Calculated properties

r²SCAN+SOC run on hexagonal CSi3 [P-6m2, #187] finished: volume = 14.8 Å³ per atom
DFT-LDA run on Rb2TiCl6 [P-3m1] finished: volume = 24.2 Å³ per atom [lab value: Rb2TiCl6 (Fm-3m): volume 27.13 Å³/atom (diffraction)]
HISS run on ZrMoN [Pmn21] finished: volume = 13.4 Å³ per atom
r2SCAN meta-GGA run on orthorhombic CoAsTe [Pmn2_1, #31] finished: volume = 18.4 Å³ per atom
r²SCAN-L run on zinc-blende BeSe [F-43m, #216], biaxial ε_∥ = -1.5%, (001) plane finished: volume = 16.9 Å³ per atom
HSE06 hybrid DFT run on orthorhombic TiVW2N2 [Imm2, #44] finished: volume = 11.3 Å³ per atom
r²SCAN+D3(BJ) run on monoclinic OsHBr6 [C2/m, #12] finished: volume = 26.9 Å³ per atom
HSE06 hybrid DFT run on tetragonal Hf3Pd [P4/mmm, #123] finished: volume = 20.2 Å³ per atom